First-principles data

Kr (Fm-3m) (at 8 GPa) was studied in r²SCAN+D3(BJ), where its cell volume per atom equals 28 Å³/atom.
Within DFT (PBEsol), Co2 Mn1 Zn1 (Fm-3m) is found to have a cell volume per atom of 11 Å³/atom.
Ir7 Nb5 (Pmm2) (under uniaxial strain of +2.4% in the [010] direction) was studied in DFT (r2SCAN), where its cell volume per atom equals 16 Å³/atom.
Within DFT (r2SCAN), Fe1 P1 Ta4 (P4/mcc) (+1.2% biaxial strain parallel to (001)) is found to have a cell volume per atom of 16 Å³/atom.
Cl2 I1 Li1 (P63/mmc) was studied in DFT (LDA), where its cell volume per atom equals 25 Å³/atom.
C28H26N4S4 (P-1) (under an applied pressure of 1.5 GPa) was studied in HSE06+D3(BJ), where its cell volume per atom equals 9 Å³/atom. In the lab, C28H26N4S4 (P-1) at ambient pressure shows a volume of 10.55 Å³/atom (133 K, diffraction).
Within PET-OMat-S+D3(BJ) (machine-learned potential), Cd2 Ga1 Li1 S1 Se3 (P1) is found to have a cell volume per atom of 25 Å³/atom.
C3 Mo1 Nb1 V2 (R3m) was studied in DFT (PBEsol), where its cell volume per atom equals 11 Å³/atom.
Within SOGGA, Pd1 Pt1 Si2 (P4mm) (under uniaxial strain of +0.5% in the [100] direction) is found to have a cell volume per atom of 14 Å³/atom.
Mn1 Mo7 (P4/mmm) (+0.8% biaxial strain parallel to (100)) was studied in SevenNet-l3i5 (machine-learned potential), where its cell volume per atom equals 16 Å³/atom.
Within HSE03, C2 Fe1 Y1 (Amm2) (remark: doubtful) is found to have a cell volume per atom of 13 Å³/atom.
Within r²SCAN+D3(BJ), C5H5BrNO4Re (P-1) (under an applied pressure of 3 GPa) is found to have a cell volume per atom of 11 Å³/atom. Experiment gives C5H5BrNO4Re (P-1) at ambient pressure a volume of 12.58 Å³/atom (293 K, diffraction).
Within HSE06+D3(BJ), Nb1 S1 Ta1 (P4mm) is found to have a cell volume per atom of 16 Å³/atom.
Mn4 Pt3 (R3) (under an applied pressure of 20 GPa) was studied in hybrid DFT (HSE06) (remark: not the ground state; doubtful), where its cell volume per atom equals 14 Å³/atom.
Cr1 Cs2 I6 In1 (Fm-3m) was studied in DFT (r2SCAN) (remark: not the ground state), where its cell volume per atom equals 43 Å³/atom.
CsICl6 (R-3) (-4.5% biaxial strain in the (0001) plane) was studied in hybrid DFT (HSE06), where its cell volume per atom equals 32 Å³/atom.
Cu1 La2 N3 (Immm) was studied in MACE-MPA-0 (machine-learned potential), where its cell volume per atom equals 15 Å³/atom.
Fe4PtNi (P6/mmm) (+2% biaxial strain in the (0001) plane) was studied in PET-OMat-S (machine-learned potential), where its cell volume per atom equals 12 Å³/atom.
Within DFT (r2SCAN), Ag1 Au2 Ba4 Bi1 (R3m) (R3m ordering, 50% unlike pairs) is found to have a cell volume per atom of 35 Å³/atom.
C10H24Cu2N4O8 (P-1) (under an applied pressure of 2 GPa) was studied in PET-OMat-S+D3(BJ) (machine-learned potential) (remark: not the ground state), where its cell volume per atom equals 8 Å³/atom. In experiments on C10H24Cu2N4O8 (P-1) at ambient pressure, the volume is 8.57 Å³/atom (123 K, diffraction).
Sc2PAs (P63/mmc) was studied in hybrid DFT (HSE06), where its cell volume per atom equals 20 Å³/atom.
Cd1 O3 Zr1 (R-3c) was studied in N12, where its cell volume per atom equals 13 Å³/atom.
Li5 P1 Te1 (P4/mmm) was studied in MACE-MPA-0 (machine-learned potential), where its cell volume per atom equals 17 Å³/atom.
Within DFT (r2SCAN), Ga1 In2 Zr3 (P4/mmm) (under uniaxial strain of -0.75% in the [100] direction) is found to have a cell volume per atom of 21 Å³/atom.